First-principles data

Experimentally, Li2CO3 (C2/c) has a volume of 9.73 Å³/atom (diffraction). When monoclinic Li2CO3 (No. 12) is calculated with SevenNet-l3i5+D3(BJ) (machine-learned potential), the volume is 8.5 Å³ per atom.

We ran MS2 on tetragonal Ca6CAs2Te (No. 123) (remark: doubtful: it includes the strain energy of another functional's geometry) and found that its energy of formation is -0.30 eV per atom.

Experiment gives unstrained CoSi2 (Fm-3m) a volume of 12.87 Å³/atom (diffraction). When CaF2-type CoSi2 (+1% biaxial strain in the (001) plane) is calculated with DFT (PBEsol), the volume is 12.6 Å³ per atom.

We ran DFT (PBE) on orthorhombic Gd2EuO3 (gadolinium europium oxide) (No. 44) (+4.5% uniaxial strain along [100]) and found that its density of states within about 0.4 eV of the Fermi level is 0.697 states/eV per atom, its largest spin moment on one atom is 6.590 μB, its energy relative to the unstrained cell is 11.91 meV/atom and its uniaxial stress, positive in tension is 4.241 GPa.